Computed values

Task: estimate the LDA result for InAl₅N₆ (R3, rhombohedral).
Answer: calculated bandgap 2.80 eV

Task: estimate the HSE result for TiSiC₂ (P6₃mc, hexagonal).
Answer: calculated bandgap 1.61 eV

Q: What does rev-vdW-DF2 give for Mo2SeTe3 (P-6m2) (-1% biaxial strain in the (0001) plane)?
A: The calculated bandgap is 0.38 eV.

Q: What does HSE06@PBE give for Ba₃ZrHf₂O₉ (P4/mmm, tetragonal) (+1% biaxial strain in the (001) plane, other dimensions held)?
A: The calculated bandgap is 5.14 eV.

Task: estimate the HSE06@PBE result for InGaAlN₃ (P3m1, trigonal) (-1.2% uniaxial strain along [0001]).
Answer: calculated bandgap 2.03 eV

Task: estimate the HSE06@PBE result for SnGeSb₄Se₈ (Cm, monoclinic) (+1.5% uniaxial strain along [100]).
Answer: calculated bandgap 0.34 eV

Q: What does SCAN give for a 2D sheet of indium(II) sulfide (InS) (on the lattice of InSe)?
A: The calculated bandgap is 1.50 eV.

Task: estimate the HSE06@PBE result for α-LiFeO2-type lithium indate (+3.6% biaxial strain in the (100) plane).
Answer: calculated bandgap 3.06 eV
As measured, LiInO2 (I41/amd) has an optical gap of 4.0 eV (from a Tauc plot, at an unstated temperature, by diffuse reflectance, on a powder).